First-principles data

Q: What does DFT-r2SCAN give for trigonal Fe4AlGe (space group P3m1)?
A: The magnetic moment is 1.58 Bohr magnetons per atom.

Task: estimate the DFT-r2SCAN result for orthorhombic ordered TiGe0.5Si1.5 (space group C222_1).
Answer: ρ_calc 4.84 g/cc, E_compound − E_competing phases 65 meV/atom, cohesive energy 5.02 eV/atom and density of states at the Fermi energy 0.36 per eV per atom

Q: What does DFT-r2SCAN give for ThPt4Ga6 (space group P-6m2)?
A: The ρ_calc is 12.62 g/cc, the E_compound − E_competing phases is 12 meV/atom, the cohesive energy is 4.96 eV/atom and the density of states at the Fermi energy is 0.33 per eV per atom.

Q: What does DFT-r2SCAN give for hexagonal Na5Ru19P12 (space group P-62m) (remark: the magnetic order is undecided)?
A: The maximum local magnetic moment is 0.26 Bohr magnetons, the μ_0M_s is 0.04 T, the magnitude of the spin polarisation of the Fermi-level density of states is 11 % and the energy advantage of parallel spin alignment over the best alternative arrangement is 3 meV per magnetic atom.

Task: estimate the DFT-HSE06 result for CdZnSe2 (space group P-4m2).
Answer: calculated VBM–CBM gap 1.80 eV
In the lab, CdZnSe2 (alloy, F-43m) shows a band gap of 2.1 eV (experimental value quoted from Adachi's 2009 compilation).

Q: What does the study of doping limits (r²SCAN, against HSE06's band edges) give for hexagonal ordered Sr0.5Ca0.5P (space group P-62m)?
A: The n-type doping limit (E_CBM − EF) is -0.326 eV.

Q: What does DFT-r2SCAN give for orthorhombic CrAu5 (space group Cmmm)?
A: The heat of formation is -0.06 eV/atom.

Task: estimate the r²SCAN+rVV10 result for rhombohedral ordered Mg0.75Cd0.25S (space group R-3m).
Answer: heat of formation -1.45 eV/atom

Task: estimate the DFT-HSE06 result for hexagonal silicon pyrophosphate (SiP2O7) (space group P6_3/m).
Answer: heat of formation -2.42 eV/atom

Task: estimate the r²SCAN+rVV10 result for orthorhombic Ba2As2S5 (space group Pca2_1).
Answer: heat of formation -1.31 eV/atom

Task: estimate the DFT-r2SCAN result for rhombohedral Pd3PtAl3Si (space group R3).
Answer: magnetic moment 0.00 Bohr magnetons per atom

Task: estimate the the RPA on parting layers (on PBEsol's orbitals, with r²SCAN+D4's spacing and relaxation) result for monoclinic LiAgCl4 (space group C2/c).
Answer: RPA exfoliation energy 10.1 meV/Å^2